Calculated properties

Q: What does GFN1-xTB (tight binding) give for In2GaP3 (P3m1, trigonal)?
A: The C44 is 26.40 GPa.

Q: What does HSE06 hybrid DFT give for ordered ReS0.25Te1.75 (P3m1, trigonal)?
A: The calculated band gap Eg is 0.0 eV.

Q: What does DFT (PBE) give for Rb2Na2PBr (P4mm)?
A: The frequency of the lowest Γ-point optical mode (negative values denote imaginary frequencies) is 43.62 cm-1.

Q: What does PET-OMat-S (machine-learned potential) give for Ag4AuNiSn2 (P-4m2, tetragonal)?
A: The frequency of the lowest Γ-point optical mode (negative values denote imaginary frequencies) is 50.67 cm-1.

Q: What does PW91 give for Tl2VCS (P-6m2, hexagonal) (ferromagnetic) (remark: doubtful)?
A: The formation energy from the elements is 0.3 eV atom⁻¹.

Task: estimate the DFT (PBEsol) result for Ti2Nb3N5 (C2/m, monoclinic).
Answer: volume per atom 10 Å³/atom

Task: estimate the DFT (PBE) result for InP (R-3m) (remark: doubtful).
Answer: calculated band gap Eg 0.5 eV
Experiment gives InP (F-43m) a band gap of 1.41 eV.

Task: estimate the DFT (PBEsol) result for C54 TiGe2 (Fddd).
Answer: D(E) averaged from about 0.2 eV below to about 0.2 eV above EF 0.357 states/eV per atom

Task: estimate the DFT (PBE) result for CaCu2O2 (I41/amd, tetragonal).
Answer: static εr 46

Q: What does r2SCAN meta-GGA give for La2MnNiO6 (Fm-3m)?
A: The maximum local spin moment is 2.996 μ_B.
Measurements on La2MnNiO6 (double perovskite) find an ordered moment of 3 μB (ceramic, for Mn, neutron diffraction).

Task: estimate the PET-MAD-S 1.6 (machine-learned potential) result for LiYAgP2 (Pmmm, orthorhombic) (-1% axial strain in the [010] direction) (remark: doubtful: it relaxed to a cell whose proportions differ from the given one's by over 8%).
Answer: volume per atom 18 Å³/atom

Task: estimate the PBE+D3(BJ) result for 6H-CdI2 (P-3m1, trigonal) (-1.5% (0001) biaxial strain).
Answer: frequency of the lowest Γ-point optical mode (negative values denote imaginary frequencies) 13.44 cm-1

Task: estimate the CHGNet 0.3.0 (machine-learned potential) result for CuAl2 (Amm2, orthorhombic) (at p = 1.5 GPa).
Answer: volume per atom 16 Å³/atom
When CuAl2 (I4/mcm) at ambient pressure is measured, the volume is 14.96 Å³/atom (diffraction).

Q: What does PET-OMAD-S (machine-learned potential) give for SrZrB4C4 (P4/m, tetragonal)?
A: The formation energy from the elements is -0.3 eV atom⁻¹.

Task: estimate the DFT (PBEsol) result for K2NaGaAs2 (Ibam, orthorhombic) (-2% (001) biaxial strain).
Answer: volume per atom 26 Å³/atom
Measurements on unstrained K2NaGaAs2 (Ibam) find a volume of 27.31 Å³/atom (diffraction).

Task: estimate the DFT (PBE) result for Li2BiNbO6 (P4/m) (at 4 GPa).
Answer: calculated band gap Eg 0.2 eV